DFT results

Cs4Ni2Te5S (Pm) was studied in r2SCAN+rVV10, where its compression modulus equals 21 GPa.
Ti29N30 (P-1) was studied in r²SCAN, where its compression modulus equals 289 GPa.
K2TaNbO6 (Amm2) was studied in HSE, where its calculated VBM–CBM gap equals 3.60 eV. In experiments on KTa0.5Nb0.5O3 (alloy), the band gap is 3.6 eV.
TiMn6Al5 (Immm) was studied in r²SCAN, where its site magnetic moment (max.) equals 3.37 μB, its saturation magnetisation μ_0M_s equals 1.24 T, its modulus of the electron spin polarization P(EF) equals 33 % and its energy gain of the FM state over the most stable alternative spin configuration equals 40 meV per magnetic atom.
GdAg7CdSn3Te4Se8 (P1) was studied in r²SCAN, where its modulus of rigidity (G) equals 10 GPa and its Young's modulus equals 28 GPa.
Within r²SCAN, the (0001) surface of CsB4CN3 (P63/mmc) is found to have an ionisation energy of 1.15 eV.
Within r²SCAN, the (3-1-21) surface of Hf6Rh7As3Te4 (R3) (remark: may be polar) is found to have a specific surface energy of 1.50 J m-2.
The (10-11) surface of Ni25Si9 (P-3) (ISPIN = 1) was studied in r²SCAN, where its specific surface energy equals 2.31 J m-2.
Within r2SCAN+rVV10, LiMgCoO3 (C2/m) is found to have a magnetic moment of 0.00 μB per atom.
Cs4AuI3 (Im-3m) was studied in r2SCAN+rVV10, where its calculated density equals 5.13 g/cm³, its decomposition energy (negative if stable) equals 17 meV/atom and its cohesive energy equals 2.81 eV atom⁻¹.
Within a Pourbaix diagram (r2SCAN+rVV10, with tabulated energies of ions and oxides), triclinic RhBi2 (pH: 0) is found to have a ΔG_pbx (pH 0, 0.8 V) of 1.13 eV atom⁻¹, a fraction of atoms, not counting oxygen and hydrogen, that pass into solution or the gas phase at pH 0 and a potential of 0.8 V of 67 % and a volume of oxygen-bearing solid decomposition products relative to the original volume at 0.8 V and pH 0 of 0.4.
CsNbWN4 (R-3m) was studied in r2SCAN+rVV10, where its compression modulus equals 49 GPa.
HfAl4C4 (P-3m1) was studied in HSE, where its calculated Eg^dir equals 1.34 eV and its calculated electronic band gap Eg with SOC included equals 0.44 eV.
W5Ni2Rh3Ir6 (Pm) was studied in r²SCAN, where its formation energy equals -0.28 eV atom⁻¹.
Within r²SCAN, pyrite-type Ir3Te8 (R-3) is found to have a compression modulus of 75 GPa.
The (10-13) surface of ScZr7Al6 (P-6m2) was studied in r²SCAN, where its specific surface energy equals 1.96 J m-2.
Within r²SCAN, Si4TeSe7 (P2) is found to have a formation energy of -0.45 eV atom⁻¹.
Within r²SCAN, the (10-1) surface of CuV2O6 (copper(II) metavanadate) (Cmmm) is found to have a specific surface energy of 0.31 J m-2.
Co3Be2Al (P-3m1) was studied in r²SCAN, where its calculated density equals 6.45 g/cm³, its decomposition energy (negative if stable) equals 50 meV/atom, its cohesive energy equals 4.48 eV atom⁻¹ and its electronic DOS g(EF) equals 0.52 per eV per atom.
Within HSE, (CO2)3(BCl3) (P1) is found to have a calculated Eg^dir of 6.22 eV.
Within GGA-PBEsol, the (001) surface of Ta2Te (P4/nmm) is found to have a specific surface energy of 0.11 J m-2.
Lithium on the zinc site (LiZn) in ZnBe3Se4 (I-42m) was studied in r2SCAN+rVV10, against HSE06's band edges, where its defect acceptor level above the valence band edge equals 0.35 eV and its trap depth of the deepest defect level, relative to the nearest band edge equals 0.35 eV.
Ti3WC3N (Pm-3m) was studied in r²SCAN, where its formation energy equals -1.02 eV atom⁻¹.
TaMoO4 (P-1) was studied in HSE, where its calculated VBM–CBM gap equals 2.52 eV.
KGaO2 (Pbca) (start: r²SCAN) was studied in GW (G₀W₀@r2SCAN), where its calculated VBM–CBM gap equals 5.98 eV.
Within r²SCAN, KBa3Sr2Mn6O18 (P63/mcm) is found to have an atomic volume of 12.2 Å3/atom.
Within r2SCAN+rVV10, monoclinic niobium(IV) telluride (C2/m) is found to have a calculated density of 7.21 g/cm³, a decomposition energy (negative if stable) of -52 meV/atom, a cohesive energy of 4.44 eV atom⁻¹ and an electronic DOS g(EF) of 0.38 per eV per atom. As measured, it has a density of 7.6 g/cm³.
A neutral oxygen vacancy (VO) in Tl4Ru4O13 (F-43m) (oxygen-rich environment) was studied in r²SCAN, where its energy of formation equals 0.99 eV.
Within HSE, wurtzite beryllium telluride (P63mc) is found to have a calculated Eg^dir of 3.55 eV, a calculated electronic band gap Eg with SOC included of 2.56 eV, a calculated density of 5.08 g/cm³ and a decomposition energy (negative if stable) of 6 meV/atom. In experiments on BeTe (F-43m), the band gap is 2.8 eV. In experiments on BeTe (zinc blende, F-43m), the smallest direct gap is 4.1 eV (300 K, optical reflection). In experiments on BeTe (zincblende, F-43m), the density is 5.09 g/cm³ (calculated (X-ray) density).
SrLaAl2O5F (Cmcm) was studied in r²SCAN, where its formation energy equals -3.54 eV atom⁻¹.
RuZn3 (I4/mmm) was studied in r²SCAN, where its formation energy equals -0.11 eV atom⁻¹.
Within r²SCAN, Ru2TiGe (Fm-3m) is found to have an atomic volume of 13.8 Å3/atom.